According to DFT (LDA), Ga2AlP3 (space group No. 156) has a volume of 19.8 A^3/atom.
According to DFT-PBE, GeSiSO3 (space group P1) has a volume of 17.7 A^3/atom.
According to PET-OMAD-S (machine-learned potential), Si3Ge2Sn (space group No. 44) has a volume of 23.0 A^3/atom.
According to DFT (LDA), VRuO4 (space group No. 14) has a volume of 8.9 A^3/atom.
According to rVV10, Sb2Ge2Se5 (space group P-3m1) has a volume of 26.2 A^3/atom.
According to PET-OMat-S (machine-learned potential), cubic Ag2O (space group Pn-3m) has a volume of 18.6 A^3/atom. Experimentally, Ag2O (Pn-3m) has a volume of 17.50 Å³/atom (diffraction).
According to PET-OMAD-S (machine-learned potential), AgGaSeTe (space group No. 156) has a volume of 22.1 A^3/atom.
According to DFT-PBE, MnP-type PdGe (space group Pnma) has a volume of 16.6 A^3/atom. Experimentally, it has a volume of 15.75 Å³/atom (diffraction).
At the DFT-PBEsol level, Al3PAs2 (space group No. 156) shows a volume of 22.1 A^3/atom.
According to SevenNet-0 (machine-learned potential), W2MoSi6 (space group No. 21) has a volume of 13.6 A^3/atom.
At the PBE+D3(BJ) level, rhombohedral In2O3 shows a volume of 13.2 A^3/atom. Experimentally, it has a volume of 12.61 Å³/atom (diffraction).
According to PET-OMAD-S (machine-learned potential), InAlAs2 (space group Cm) has a volume of 25.4 A^3/atom.
According to DFT-PBEsol, Pd2GaSb (space group No. 31) has a volume of 17.4 A^3/atom.
At the DFT-PBEsol level, Ti2AuCu (space group P4mm) shows a volume of 15.1 A^3/atom.
According to LAK, InGaAl2N4 (space group No. 6) has a volume of 12.1 A^3/atom.
According to PET-OMAD-S+D3(BJ) (machine-learned potential), rhombohedral Bi2Se3 (space group No. 166) has a volume of 26.6 A^3/atom. Measurements on it find a volume of 28.38 Å³/atom (diffraction).